Simulation summary

With vdW-DF-cx, we obtain for SiO2 [Ibam] (-2.4% uniaxial strain along [100]) a computed lowest direct band-gap energy E_dir of 6.094 eV. As measured, unstrained SiO2 (P42/mnm) has an optical gap of 8.75 eV (single crystal, 290 K, optical absorption threshold).